{"formula": "KSrBi2O6 (potassium strontium bismuth oxide)", "sg": "Pmc2_1", "xc": "PBEsol", "atomic volume [Å3/atom]": 15}
{"formula": "TlCuBeSe2 (thallium copper beryllium selenide)", "sg": "Cccm", "xc": "r2SCAN+rVV10", "atomic volume [Å3/atom]": 20}
{"formula": "GaTeBr", "sg": "Pnnm", "xc": "r2SCAN+D4", "atomic volume [Å3/atom]": 31}
{"formula": "B2 HfCo", "sg": "Pm-3m", "experiment": "volume 15.84 Å³/atom (diffraction)", "xc": "r2SCAN", "atomic volume [Å3/atom]": 16}
{"formula": "Sm2RhSi2", "sg": "C2/m", "xc": "r2SCAN", "atomic volume [Å3/atom]": 21}
{"formula": "NaBiMoO6", "sg": "R3", "xc": "r2SCAN+U", "atomic volume [Å3/atom]": 13}
{"formula": "Zr10Sn3Si3 (zirconium tin silicide)", "sg": "P-62m", "xc": "r2SCAN", "atomic volume [Å3/atom]": 21}
{"formula": "MgZrN2", "sg": "P3m1", "xc": "r2SCAN", "atomic volume [Å3/atom]": 13}
{"formula": "Br4 Cl3 Pb2 Tl1", "sg": "C2/m", "xc": "r2SCAN", "atomic volume [Å3/atom]": 30}
{"formula": "V5Si2 (vanadium silicide)", "sg": "I4/mcm", "case": "NSP calculation", "xc": "r2SCAN", "atomic volume [Å3/atom]": 14}
{"formula": "HfCu2 intermetallic", "sg": "I4/mmm", "xc": "r2SCAN", "atomic volume [Å3/atom]": 15}
{"formula": "YCuTe2 (yttrium copper telluride)", "sg": "P3m1", "xc": "r2SCAN", "atomic volume [Å3/atom]": 28}
{"formula": "ZrRhGe (zirconium rhodium germanide)", "sg": "Pnma", "xc": "r2SCAN", "atomic volume [Å3/atom]": 17}
{"formula": "arsenopyrite-type FeSbS", "experiment": "volume 16.59 Å³/atom (diffraction)", "xc": "r2SCAN+rVV10", "atomic volume [Å3/atom]": 16}
{"formula": "Na2ZrN2 (sodium zirconium nitride)", "sg": "P-3m1", "xc": "r2SCAN+rVV10", "atomic volume [Å3/atom]": 17}
{"formula": "BeB2O4", "sg": "I-42d", "xc": "r2SCAN", "atomic volume [Å3/atom]": 7}
{"formula": "dicesium zinc tetraiodide", "sg": "P2_1/m", "xc": "r2SCAN+rVV10", "atomic volume [Å3/atom]": 45}
{"formula": "CsLuS2 (cesium lutetium sulfide)", "sg": "R-3m", "xc": "r2SCAN+rVV10", "atomic volume [Å3/atom]": 27}
{"formula": "Tl2CdCl4 (thallium cadmium chloride)", "sg": "P2_1/m", "xc": "r2SCAN+rVV10", "atomic volume [Å3/atom]": 30}
{"formula": "Cl2 Hg3 Se2", "sg": "I2_13", "experiment": "volume 26.56 Å³/atom (diffraction)", "xc": "r2SCAN", "atomic volume [Å3/atom]": 28}
{"formula": "monoclinic Cu2SiS3", "xc": "r2SCAN", "atomic volume [Å3/atom]": 17}
{"formula": "RhAs", "sg": "Pnma", "experiment": "volume 15.09 Å³/atom (diffraction)", "xc": "r2SCAN", "atomic volume [Å3/atom]": 16}
{"formula": "Pb2GaF7 (lead gallium fluoride)", "sg": "P-1", "xc": "r2SCAN", "atomic volume [Å3/atom]": 14}
{"formula": "Cs2 F2 H1 K1", "sg": "I4/mmm", "xc": "r2SCAN+rVV10", "atomic volume [Å3/atom]": 25}